| formula | symmetry | case | functional | atomic volume [Å^3/atom] | observed |
|---|---|---|---|---|---|
| CaSiN2 | I-42d | - | r2SCAN | 12.0 | CaSiN2 (Pbca): volume = 12.11 Å³/atom (150 K, diffraction) |
| BiSbS2F2 | Pmn21 | - | r2SCAN+rVV10 | 18.6 | - |
| PdCu2 | I4/mmm, No. 139 | - | r2SCAN+rVV10 | 12.5 | - |
| As4SeS3Cl4 | Cm | - | r2SCAN+D3(BJ) | 24.7 | - |
| Sr2Zn4AlGaGe2 | Amm2, No. 38 | - | PET-OMat-S (machine-learned potential) | 20.9 | - |
| CaIr2SiGe | I4mm, No. 107 | -1% biaxial strain in the (100) plane | PET-OMat-S (machine-learned potential) | 17.4 | - |
| SiGe | P63mc, No. 186 | - | PET-OMat-S (machine-learned potential) | 22.0 | - |
| Ag8Al | I4/mmm, No. 139 | - | GFN1-xTB (tight binding) | 18.5 | - |
| AuGaTeSe | I212121, No. 24 | - | PBEsol | 26.8 | - |
| RbNiPF6 | P3 | - | PBEsol0 | 17.0 | - |
| YPd2Ge2 | I4/mmm, No. 139 | - | GAM | 18.7 | - |
| AlVO4 | F-43m, No. 216 | +2% biaxial strain in the (001) plane | r2SCAN | 21.1 | - |
| double perovskite Ba2YSbO6 | - | - | r2SCAN+D3(BJ) | 14.9 | - |
| RbTlHfF6 | P312, No. 149 | - | SCAN | 20.6 | - |
| LuO2 | C2/m, No. 12 | - | r2SCAN | 12.1 | - |
| TiCoSi | P4/nmm, No. 129 | at 10 GPa | PBEsol | 12.3 | - |
| CaYAgIn | F-43m, No. 216 | - | vdW-DF-C09 | 24.7 | - |
| GaAl4N2As3 | R3m, No. 160 | - | SCAN+rVV10 | 17.3 | - |
| YZnAsO | P4/nmm, No. 129 | - | PBEsol | 16.7 | - |
| PtNi3 | R-3m | - | SOGGA11 | 12.7 | - |
| Pb4S2SeTe | I-4m2, No. 119 | - | AM05 | 28.6 | - |
| K3F2Br | Immm, No. 71 | +1.5% uniaxial strain along [100] | SevenNet-0 (machine-learned potential) | 26.8 | - |
| rock-salt CdSe | - | -1.2% biaxial strain in the (110) plane | AM05 | 22.2 | unstrained CdSe (P63mc): volume = 28.05 Å³/atom (diffraction) |
| Ga5Sb3Se3 | Pmm2 | - | PBE0 | 28.2 | - |